## GeSiO3, sheet
r2SCAN meta-GGA results
calculated smallest direct gap: 5.131 eV

## ordered Ge0.25Si0.75 in Pmn21, No. 31, +3% biaxial strain parallel to (010), zero out-of-plane strain
GW (G0W0 from PBE) results
calculated smallest direct gap: 0.939 eV

## ScKSTe in R3m, No. 160
LAK results
calculated smallest direct gap: 1.767 eV

## Ta2O5 (tantalum oxide) in Cmmm, No. 65, +2% (100) biaxial strain
HSE06@PBE results
calculated smallest direct gap: 4.412 eV
expt.: unstrained Ta2O5 (Amm2): band gap = 4.0 eV (powder, diffuse reflectance)